{"formula": "MgHg5S6", "sg": "C222", "xc": "PET-MAD-S 1.6 (machine-learned potential)", "GH [GPa]": 13.12, "isotropic Young's modulus in the Voigt–Reuss–Hill (VRH) scheme [GPa]": 36.44, "ν (Hill average)": 0.389, "aggregate compressional wave velocity VP [km/s]": 3.303, "vt (polycrystal) [km/s]": 1.409, "elastic Debye temperature θD [K]": 161.0}
{"formula": "RbGaHf2O6", "sg": "P4/mmm", "xc": "MACE-MPA-0 (machine-learned potential)", "lowest Γ-point phonon frequency excluding acoustic modes (imaginary reported as negative) [cm-1]": 34.83}
{"formula": "hexagonal ScNi3Ga2", "sg": "P6_3/mmc", "case": "uniaxial [0001] strain of -1%", "xc": "GGA-PBEsol", "calculated Eg [eV]": 0.0}
{"formula": "1T-HfSe2", "sg": "P-3m1", "case": "uniaxial [0001] strain of +3%", "xc": "DFT-LDA", "strain energy [meV atom⁻¹]": 1.986, "stress along the uniaxial loading direction (positive for tension) [GPa]": 1.139, "hole conductivity effective mass (directional harmonic mean) [m_0]": 0.233}
{"formula": "orthorhombic TiNiSi3", "sg": "Cmmm", "xc": "GGA-PBEsol", "formation enthalpy [eV atom⁻¹]": -0.5}
{"formula": "tetragonal UFe4C4", "sg": "I4/m", "xc": "HSE", "remark": "doubtful", "volume per atom [Å^3/atom]": 11}
{"formula": "L12 Pt3Ag", "sg": "Pm-3m", "xc": "r²SCAN+SOC", "calculated Eg [eV]": 0.0}
{"formula": "C2H6Br2SSe", "sg": "P21/c", "case": "at 0.5 GPa", "xc": "HSE06+D3(BJ)", "calculated Eg [eV]": 3.4}
{"formula": "corundum-type Mg4Ta2O9", "case": "biaxially strained by +1.5% in the (0001) plane", "xc": "r²SCAN", "effective mass of electrons [m_0]": 1.08}
{"formula": "PtFe", "sg": "R-3m", "experimental value": "PtFe (P4/mmm): bulk modulus 208.1 GPa (293 K, electromagnetic acoustic resonance)", "xc": "r²SCAN", "B0 [GPa]": 217}
{"formula": "orthorhombic In2AlBSb4", "sg": "Amm2", "xc": "TPSS", "calculated Eg [eV]": 0.0}
{"formula": "Fe9Al2Ge", "sg": "P-3m1", "xc": "r²SCAN", "B0 [GPa]": 161}
{"formula": "orthorhombic PbMgSe2", "sg": "Pmmn", "xc": "rev-vdW-DF2", "remark": "without LO-TO splitting", "maximum zone-center phonon frequency (no LO-TO splitting) [cm-1]": 324}
{"formula": "tetragonal CuInGa4Se8", "sg": "P-42m", "xc": "HSE", "calculated Eg [eV]": 1.4}
{"formula": "trigonal NbW2S8", "sg": "P-3m1", "xc": "vdW-DF2", "remark": "doubtful: it relaxed to a cell whose proportions differ from the given one's by over 8%", "formation enthalpy [eV atom⁻¹]": -0.7}
{"formula": "tetragonal Mo3Pt5", "sg": "P4/mmm", "xc": "vdW-DF3-opt1", "formation enthalpy [eV atom⁻¹]": -0.3}
{"formula": "rhombohedral TiPt2S6", "sg": "R-3", "case": "3 GPa", "xc": "rev-vdW-DF2", "remark": "doubtful: the gap is so narrow that the bands may be inverted", "effective mass of electrons [m_0]": 1.03}
{"formula": "monoclinic TaW3S5Se3", "sg": "Cm", "xc": "r²SCAN+D3(BJ)", "density of states within about 0.4 eV of the Fermi energy [states/eV per atom]": 0.242}
{"formula": "orthorhombic Mn3B4", "sg": "Immm", "experimental value": "a = 2.96, b = 3.032, c = 12.86 Å (diffraction, on the paper's own axes), density 6.12 g/cm³", "xc": "GGA-PBEsol", "lattice constant a [angstrom]": 2.932, "unit-cell parameter b [angstrom]": 2.939, "cell parameter along the c axis [angstrom]": 12.63, "theoretical density [g/cm3]": 6.349, "average nearest-neighbour interatomic distance [angstrom]": 1.908, "smallest first-neighbour distance of boron [angstrom]": 1.705}
{"formula": "orthorhombic SrAuO2", "sg": "Cmmm", "xc": "MACE-MPA-0 (machine-learned potential)", "formation enthalpy [eV atom⁻¹]": -1.6}
{"formula": "orthorhombic Ta5Mo", "sg": "Cmmm", "case": "16 GPa", "xc": "r²SCAN-L", "calculated Eg [eV]": 0.0}
{"formula": "trigonal Cs2LiVI6", "sg": "P-3m1", "case": "+3% strain along [0001], no Poisson relaxation", "xc": "MS0", "density of states within about 0.2 eV of the Fermi energy [states/eV per atom]": 0.515, "near-EF spin polarization [%]": 99.97, "largest local magnetic moment (spin contribution) [μB]": 2.025}
{"formula": "tetragonal DyMoO4", "sg": "I4_1/amd", "xc": "HSE", "magnetization M [Bohr magnetons per atom]": 0.7}
{"formula": "orthorhombic Rh2Al3", "sg": "Fddd", "xc": "GGA-PBEsol", "formation enthalpy [eV atom⁻¹]": -0.8}